First-principles data

## orthorhombic In2GaSbAs2 [Imm2, #44]
r²SCAN results
computed minimum direct band gap: 0.160 eV

## orthorhombic Ca3SrO4 [Cmmm, #65]
vdW-DF-cx results
mh* (harmonic average over directions): 0.828 m_e

## Cs2P2SO5 [Imm2], +2% biaxial strain in the (001) plane
GGA-PBEsol results
strain-induced change in total energy: 1.758 meV atom⁻¹
⟨σ∥⟩ (tension positive): 0.587 GPa

## trigonal InAl3Sb2P2 [P3m1, #156]
PET-OMat-S (machine-learned potential) results
C44: 23.11 GPa
Poisson's ratio νH in the Hill approximation: 0.280
Vickers hardness predicted by an empirical model: 4.394 GPa
polycrystalline longitudinal sound velocity: 4.949 km s⁻¹
polycrystalline transverse sound velocity: 2.734 km s⁻¹
elastic Debye temperature θD: 303.4 K

## AgMn2InTe4 [I-42m], +1.5% biaxial strain in the (001) plane, other dimensions held
DD-RSH-CAM results
computed minimum direct band gap: 2.042 eV
largest atomic spin magnetic moment: 4.748 Bohr magnetons

## monoclinic PbTi2O5 [C2, #5], on the lattice of BaTi2O5
LDA results
computed energy band gap: 2.30 eV

## tetragonal Ga2AlN3 [I-4m2, #119]
evGW@r2SCAN results
computed energy band gap: 4.40 eV
experimental value: Ga2AlN3 (alloy, P63mc): band gap = 4.09 eV (film, photoluminescence peak)

## rhombohedral MgCdZnTeO6 [R3, #146]
GGA-PBEsol results
computed energy band gap: 1.63 eV

## orthorhombic Na4AgI5 [Immm, #71]
rev-vdW-DF2 results
computed minimum direct band gap: 2.415 eV

## tetragonal NbTi2AlB [P4/mmm, #123], on the lattice of HfTi2AlB
r²SCAN results
wavenumber of the lowest-lying optical phonon at the Brillouin zone centre (negative if imaginary): 152.0 cm^-1

## tetragonal CdNiSnSe4 [I-4, #82]
r²SCAN results
remark: not the ground state
largest atomic spin magnetic moment: 1.284 Bohr magnetons

## tetragonal PdNiSn4 [P4/mmm, #123]
HISS+SOC results
volume: 20.9 Å³/atom

## ScIn2AlN4 [I-4]
r²SCAN results
volume: 13.9 Å³/atom

## monoclinic Cu2CdSiSTe2Se [Cm, #8], +2.4% shear strain between [100] and [010]
AM05 results
strain-induced change in total energy: 0.623 meV atom⁻¹
shearing stress: 0.345 GPa

## tetragonal Y4PdZn [P4/mmm, #123]
HSE results
formation energy from the elements: -0.46 eV per atom

## orthorhombic Ti5Mo3 [Pmm2, #25]
LDA (VWN) results
near-Fermi-level density of states (DOS, window half-width ≈ 0.2 eV): 1.540 states/eV per atom

## infinite-layer CaFeO2 [P4/mmm, #123], on the lattice of CaCuO2
r²SCAN results
near-Fermi-level density of states (DOS, window half-width ≈ 0.2 eV): 0.308 states/eV per atom
Fermi velocity averaged over the Fermi surface: 3.862 10⁵ m/s
near-EF spin polarization: -65.92 %
largest atomic spin magnetic moment: 3.184 Bohr magnetons

## cubic Sn3InO [Pm-3m, #221], +1% biaxial strain in the (001) plane
SevenNet-l3i5 (machine-learned potential) results
volume: 23.4 Å³/atom

## monoclinic TlCdFBr2 [P21/m, #11], +1% biaxial strain in the (001) plane, other dimensions held
HSE results
computed minimum direct band gap: 4.260 eV

## rhombohedral NaLi2Ac3Sb3H3 [R3, #146]
r²SCAN results
polycrystalline longitudinal sound velocity: 3.856 km s⁻¹
polycrystalline transverse sound velocity: 2.301 km s⁻¹
elastic Debye temperature θD: 270.3 K

## ilmenite zinc metastannate, +1.2% uniaxial strain along [0001]
HSE results
computed minimum direct band gap: 3.464 eV
strain-induced change in total energy: 0.942 meV atom⁻¹
σ (uniaxial, tension positive): 2.219 GPa
experimental value: unstrained ZnSnO3 (R-3): optical gap = 3.7 eV (at an unstated temperature, by optical absorption)

## MnFe2Ni3 [P2/m]
GGA-PBEsol results
wavenumber of the lowest-lying optical phonon at the Brillouin zone centre (negative if imaginary): 129.9 cm^-1

## trigonal LiSnAs [P3m1, #156]
r2SCAN+rVV10 results
computed energy band gap: 0.18 eV

## orthorhombic CoBiSe [Pmn21, #31], on the lattice of CoBiTe
HSE results
wavenumber of the lowest-lying optical phonon at the Brillouin zone centre (negative if imaginary): 78.73 cm^-1

## cubic MnPd2Pb [Fm-3m, #225], +1.2% biaxial strain in the (001) plane
HSE results
magnetic moment per atom: 1.17 μ_B/atom

## Al3PSb2 [Imm2], +4.5% biaxial strain in the (001) plane
PET-OMat-S (machine-learned potential) results
strain-induced change in total energy: 27.51 meV atom⁻¹
⟨σ∥⟩ (tension positive): 3.488 GPa

## monoclinic V2Al3 [C2/m, #12]
GGA-PBEsol results
wavenumber of the lowest-lying optical phonon at the Brillouin zone centre (negative if imaginary): 190.9 cm^-1
λ: 0.216
electron mean free path at room temperature: 10.79 nm

## rutile germania [P42/mnm, #136], -2.25% biaxial strain in the (110) plane, other dimensions held
OFR2 results
strain-induced change in total energy: 21.78 meV atom⁻¹
⟨σ∥⟩ (tension positive): -17.53 GPa

## monoclinic Tl2PbI4 [C2/m, #12]
GGA-PBEsol results
computed energy band gap: 1.70 eV

## PbZn3TeSe3 [Pm]
HISS results
computed minimum direct band gap: 2.618 eV
mh* (harmonic average over directions): 0.666 m_e
polycrystalline shear modulus in the Voigt-Reuss-Hill approximation: 14.21 GPa
modulus of elasticity (Hill average): 38.56 GPa
Poisson's ratio νH in the Hill approximation: 0.357
polycrystalline longitudinal sound velocity: 3.282 km s⁻¹

## NbAu5 [Cmmm]
MACE-MPA-0 (machine-learned potential) results
remark: doubtful: it relaxed to a cell whose proportions differ from the given one's by over 8%
bulk modulus K: 144 GPa

## Co2NiCu3Sn6 [R-3], at 8 GPa
r²SCAN results
computed energy band gap: 0.00 eV